First-principles data

Fe2IrSi in F-43m by r²SCAN -> calculated band gap Eg 0.00 eV
Cl6Cs2InLi in P-3m1, trigonal by r2SCAN+rVV10 -> average volume per atom 27.8 A^3/atom [expt.: Cl6Cs2InLi (R-3m): volume = 28.02 Å³/atom (diffraction)]
CClN in Pmmn, orthorhombic by r2SCAN+D4 -> average volume per atom 19.8 A^3/atom [expt.: volume = 21.63 Å³/atom (diffraction)]
KSb2Se4 in P-1, triclinic by r2SCAN+rVV10 -> magnetic moment 0.00 Bohr magnetons per atom
Br2I4PdTl2 in Pc, monoclinic by HSE -> calculated band gap Eg 0.86 eV
B4Cr3 in Immm, orthorhombic, ISPIN = 1 by r²SCAN -> enthalpy of formation -0.36 eV/atom [expt.: B4Cr3 (orthorhombic, Immm): formation enthalpy = -0.4163 eV/atom (298 K)]
Pb2Rh3Tl in P6/mmm, hexagonal by r²SCAN -> density ρ 12.30 g/cm^3, formation energy with respect to competing phases -29 meV/atom, atomization energy per atom 4.13 eV/atom, DOS at the Fermi level 0.51 per eV per atom
EuO7RbV2 in R3, rhombohedral by the Hubbard-I limit (on PBEsol, with multiplets scaled to measurement) -> Ln valence from DFT+Hubbard-I 3, ECT (VB → 4f) 3.51 eV
HfTi2Ni9 in R3m by GGA-PBE -> average volume per atom 12.2 A^3/atom
Fe4K2O7 in P-31m, trigonal by r2SCAN+U -> average volume per atom 12.4 A^3/atom
GaMnO5Sr2 in Ima2, orthorhombic by a study of an altermagnet's splitting in HSE06 (with r2SCAN+U's k-mesh correction) -> average altermagnetic splitting ⟨ΔE⟩ from HSE06 0.015 eV
B2Co3Ta in R-3m, rhombohedral by r²SCAN -> density ρ 11.02 g/cm^3, formation energy with respect to competing phases 15 meV/atom, atomization energy per atom 6.16 eV/atom, DOS at the Fermi level 0.30 per eV per atom
KP2N3F2 in P31m by r²SCAN -> G 32 GPa, Young's modulus (Y) 75 GPa
Rb3InV2O8 in P-3m1, gap: HSE06, wavelength: 589, thickness: 500 by r2SCAN with independent particles and HSE06's gap, at long wavelengths -> static refractive index in the independent-particle approximation 1.84, zero-frequency birefringence at the independent-particle level 0.049
CrGeLiO4 in Imma, orthorhombic, element: Li by PBEsol+U+V (each end's U and V by linear response) -> V_avg for 100% Li extraction from PBEsol+U+V 5.63 V
Cl6LiMnW in R3, rhombohedral by r2SCAN+U (remark: the magnetic order is undecided) -> maximum local magnetic moment 4.49 Bohr magnetons, μ_0M_s 0.11 T, E(lowest non-FM order) − E(FM) -4.5 meV per magnetic atom